Computed values

Calculations on LiTeF6 (space group No. 225) (on the lattice of AgTeF6) with r2SCAN-L yield a density of electronic states g(E) within roughly 0.2 eV on either side of the Fermi level of 0.541 states/eV per atom.
Calculations on Ti2TaSi2 (space group No. 127) with r²SCAN yield a theoretical density of 7.270 g/cm^3, an average distance from each atom to its closest neighbor of 2.501 Å, a length of lattice vector a of 6.681 Å, a lattice parameter c of 3.407 Å and a mean distance between the tantalum site and the 4 closest atoms of 2.636 Å.
With r2SCAN+rVV10, we obtain for Ge2SSeTe2 (space group Pm) (remark: without LO-TO splitting) an ω_max(Γ) of 296 1/cm.
With MS0, we obtain for Ta4W2Mo3 (space group No. 164) a ΔHf of -0.15 eV per atom.
With HLE17, we obtain for Sc2NiZn3 (space group R-3m) a density of electronic states g(E) within roughly 0.2 eV on either side of the Fermi level of 0.880 states/eV per atom.
Calculations on CuAg3 (space group Pm-3m) (on the lattice of PdAg3) with r²SCAN yield an electron-phonon resistivity at 300 K of 3.1 μΩ cm.
With r2SCAN+D3(BJ), we obtain for 3R-NbSe2 (-0.5% biaxial strain in the (0001) plane) a cell volume per atom of 21.9 Å³/atom. When unstrained NbSe2 (R3m) is measured, the volume is 21.62 Å³/atom (diffraction).
Calculations on Ba2CuO2F (space group No. 166) (+2% biaxial strain in the (0001) plane) with r²SCAN yield a total energy per atom referenced to zero strain of 3.423 meV/atom and a direction-averaged in-plane stress σip (positive for tension) of 1.222 GPa.
With WC, we obtain for Li2Ba2ZrS5 (space group No. 12) an effective mass of electrons of 0.48 m_0.
Calculations on NiPt (space group No. 166) (+0.75% biaxial strain in the (10-10) plane) with CHGNet 0.3.0 (machine-learned potential) yield a lowest zone-center optical phonon frequency (negative if imaginary) of 30.91 1/cm.
With GGA-PBEsol, we obtain for TaPd2Al (space group No. 123) a cell volume per atom of 14.9 Å³/atom.
Calculations on CaIn2PbI6 (space group No. 146) with HSE yield an incompressibility of 15 GPa.
Calculations on NaCu2PSeS3 (space group No. 8) with GGA-PBEsol yield a cell volume per atom of 19.2 Å³/atom.
With r²SCAN, we obtain for Ba2P (space group No. 225) a ΔHf of -1.02 eV per atom.
Calculations on ScTaAl4 (space group No. 216) with HSE (remark: without LO-TO splitting) yield an ω_max(Γ) of 528 1/cm.
Calculations on 4H-Ag (space group No. 194) with HSE (remark: without LO-TO splitting) yield an ω_max(Γ) of 151 1/cm.
With GGA-PBEsol, we obtain for La3Au3Bi2SbH3 (space group No. 146) a C33 of 82.29 GPa, a C44 of 47.05 GPa, a Hill-averaged Poisson ratio of 0.274, an isotropic aggregate VP of 3.475 km s⁻¹, an isotropic aggregate VS of 1.940 km s⁻¹ and a Debye temperature from elastic constants of 233.5 K.
Calculations on Cu2InScO4 (space group No. 12) with r²SCAN yield a calculated electronic band gap of 1.50 eV.
Calculations on ordered In0.5Ga0.5F3 (space group No. 148) with LDA (VWN) yield a calculated electronic band gap of 4.39 eV.
Calculations on NbRh2 (space group No. 194) with SevenNet-0 (machine-learned potential) yield a lowest zone-center optical phonon frequency (negative if imaginary) of 43.83 1/cm.
With r²SCAN, we obtain for Y3ScC2Se2 (space group No. 156) a cell volume per atom of 19.3 Å³/atom.
With MS-B86bl, we obtain for Os3As2 (space group P-3m1) (+3% shear strain between [0001] and [11-20]) a density of electronic states g(E) within roughly 0.2 eV on either side of the Fermi level of 0.693 states/eV per atom, a total energy per atom referenced to zero strain of 3.970 meV/atom and a shear stress of 2.756 GPa.
Calculations on Ga4Al (space group C2/m) with HSE yield a cell volume per atom of 17.9 Å³/atom.
Calculations on LaYO3 (space group No. 187) with PET-MAD-S 1.6 (machine-learned potential) (remark: without LO-TO splitting) yield an ω_max(Γ) of 627 1/cm.